First-principles data

## cubic perovskite CdTiO<sub>3</sub> [Pm-3m]
DFT-PBE results
volume per atom: 11.8 Å^3/atom
expt.: volume = 10.55 Å³/atom (diffraction)

## Cd<sub>4</sub>CF<sub>4</sub> [I4/mmm]
SevenNet-l3i5 (machine-learned potential) results
volume per atom: 14.3 Å^3/atom

## α-quartz SiO<sub>2</sub>, -0.5% biaxial strain parallel to (0001)
PET-MAD-S 1.6 (machine-learned potential) results
volume per atom: 12.5 Å^3/atom
expt.: unstrained SiO2 (P3221): volume = 13.03 Å³/atom (diffraction)

## Si<sub>4</sub>GeC<sub>2</sub>Sn [Pm], Pm ordering, 57% unlike pairs
DFT-PBEsol results
volume per atom: 16.4 Å^3/atom

## HoMn<sub>6</sub>Sn<sub>6</sub> [P6/mmm]
DFT-PBE results
volume per atom: 17.7 Å^3/atom

## ThTc<sub>2</sub>Si<sub>2</sub> [I4/mmm], +0.8% biaxial strain parallel to (001)
r2SCAN+SOC results
volume per atom: 17.8 Å^3/atom

## Cd<sub>2</sub>SeTe [P3m1]
PBEsol+D3 results
volume per atom: 29.9 Å^3/atom

## TiNbAl<sub>6</sub> [C2/m], +1% biaxial strain parallel to (100)
DFT (LDA) results
volume per atom: 15.5 Å^3/atom

## Pd2CuSn [P21/m]
PET-MAD-S 1.6 (machine-learned potential) results
volume per atom: 15.5 Å^3/atom

## B3 AlP
DFT (LDA) results
volume per atom: 20.0 Å^3/atom

## RbGaO<sub>2</sub> [Fd-3m], at 5 gigapascals
DFT (LDA) results
volume per atom: 17.0 Å^3/atom

## PrBi2O4I [P4/mmm], at 16 GPa
DFT-PBEsol results
volume per atom: 15.7 Å^3/atom
expt.: PrBi2O4I (P4/mmm) at ambient pressure: volume = 18.94 Å³/atom (diffraction)